Simulation summary

Within GGA-PBEsol, a neutral Pt vacancy (next to 4 Mg and 8 Pt) in MgPt6Al (P4/mmm) (32-atom cell) is found to have a D(E) averaged from about 0.4 eV below to about 0.4 eV above E_F of 0.696 states/eV per atom.
Within r²SCAN, Sr2ScRuO6 (strontium scandium ruthenium oxide) (R-3, #148) (remark: not the ground state) is found to have a maximum spin magnetic moment on a single atom of 1.766 μ_B. In the lab, Sr2ScRuO6 (P21/c) shows an ordered moment of 1.97 μB (for Ru, 3 K, neutron powder diffraction).
Within GGA-PBEsol, SrCaMgAsSb (Cmc21, #36) is found to have an average volume per atom of 28.7 Å3/atom.
A neutral Ni vacancy in NiIn5 intermetallic (I4/mcm, #140) (24-atom host supercell) was studied in GGA-PBEsol, where its D(E) averaged from about 0.4 eV below to about 0.4 eV above E_F equals 0.382 states/eV per atom.
A neutral V-on-Mo antisite in V5Mo (P-3m1) (36-atom cell, V-rich) was studied in DFT-LDA (remark: doubtful: it includes the strain energy of another functional's geometry), where its E_f equals 0.23 eV.
A (11-20)-oriented surface of NaYSSe (R3m, #160) (4.0 Å slab) was studied in HISS (remark: doubtful: it includes the strain energy of another functional's geometry), where its γ_surf equals 0.67 J/m2.
Within r²SCAN, LaPd2Ge (lanthanum palladium germanide) (Pnma, #62) is found to have a cell length a of 7.789 Å, a b-axis lattice constant of 6.970 Å and a c of 5.858 Å.
TiNbMoCo (Imm2) was studied in GGA-PBEsol, where its incompressibility equals 203 GPa.
Within BEEF-vdW, PtPd5 intermetallic (C2/m, #12) is found to have a D(E) averaged from about 0.4 eV below to about 0.4 eV above E_F of 1.747 states/eV per atom.
A (110) film of BaZn (about 11 Å thick, with La for the outermost Ba) was studied in HSE, where its D(E) averaged from about 0.2 eV below to about 0.2 eV above E_F equals 0.577 states/eV per atom.
Within HSE, Ti3NbC2N2 (R3m, #160) is found to have a theoretical E_g of 0.00 eV.
Mg4ZrAg5 intermetallic (P4/mmm, #123) was studied in SevenNet-l3i5 (machine-learned potential), where its E_f equals -0.19 eV per atom.